Experiment gives Li2O (Fm-3m) a volume of 8.19 Å³/atom (diffraction). According to PBE+D3(BJ), α-Li2O has a volume per atom of 8 A^3/atom. At the DFT (PBEsol) level, GaAl2P2As (Cm) shows a volume per atom of 21 A^3/atom. At the DFT (PBE) level, Cu6AsPS8 (Pm) shows a volume per atom of 18 A^3/atom. In experiments on SiO2 (P3121), the volume is 12.55 Å³/atom (diffraction). At the non-SCC DFTB (tight binding) level, alpha-quartz SiO2 (P3_121) shows a volume per atom of 12 A^3/atom. Experimentally, Cu (Fm-3m) has a volume of 11.81 Å³/atom (diffraction). At the PET-MAD-S 1.6 (machine-learned potential) level, fcc Cu shows a volume per atom of 11 A^3/atom. In experiments on Sr2ZnN2 (I4/mmm), the volume is 19.24 Å³/atom (diffraction). According to MACE-MPA-0 (machine-learned potential), Sr2ZnN2 (I4/mmm) has a volume per atom of 19 A^3/atom. At the DFT (PBE) level, ordered Mg0.5Zn0.5S0.75Se0.25 (Amm2) shows a volume per atom of 22 A^3/atom. According to PBE+D3(BJ), MoAsI (R3m) has a volume per atom of 21 A^3/atom. At the SevenNet-l3i5+D3(BJ) (machine-learned potential) level, ordered CoSi0.5Ge0.5 (P2_1) shows a volume per atom of 11 A^3/atom. At the MACE-MPA-0 (machine-learned potential) level, ordered Hf0.25Ti0.75O2 (C222) shows a volume per atom of 12 A^3/atom. At the DFT (PBE) level, ordered Cd0.75Zn0.25Te0.25Se0.75 (R3m) shows a volume per atom of 30 A^3/atom. According to MACE-MPA-0 (machine-learned potential), LaYO3 (P3m1) has a volume per atom of 15 A^3/atom. At the DFT (PBEsol) level, ordered In0.5Ga0.5Sb (C222) shows a volume per atom of 25 A^3/atom. In the lab, ZnGeAs2 (I-42d) shows a volume of 22.40 Å³/atom (diffraction). At the DFT (PBE) level, chalcopyrite ZnGeAs2 (I-42d) shows a volume per atom of 23 A^3/atom. Experimentally, FePt3 (Pm-3m) has a volume of 14.42 Å³/atom (diffraction). At the DFT (PBE) level, FePt3 (Pmmm) shows a volume per atom of 15 A^3/atom. At the SevenNet-0+D3(BJ) (machine-learned potential) level, ordered CdGe0.5Si0.5O3 (R3) shows a volume per atom of 11 A^3/atom. At the DFT (PBE) level, B6P (R-3m) shows a volume per atom of 9 A^3/atom. According to DFT (PBEsol), GaAl2As3 (Imm2) has a volume per atom of 23 A^3/atom. At the PET-OMat-S (machine-learned potential) level, HfZr2N3 (P-3m1) shows a volume per atom of 12 A^3/atom. At the PET-OMat-S (machine-learned potential) level, Pd5Pt3Ge4Si4 (Pm) shows a volume per atom of 16 A^3/atom. According to PET-OMAD-S (machine-learned potential), PdSeS (P21/c) has a volume per atom of 20 A^3/atom. When AgGaSe2 (I-42d) is measured, the volume is 24.42 Å³/atom (diffraction). At the DFT (PBEsol) level, chalcopyrite AgGaSe2 (I-42d) shows a volume per atom of 24 A^3/atom. At the DFT (PBE) level, TiPtSi (Pnma) shows a volume per atom of 15 A^3/atom. According to PET-OMat-S (machine-learned potential), GeSi5 (Imm2) has a volume per atom of 21 A^3/atom.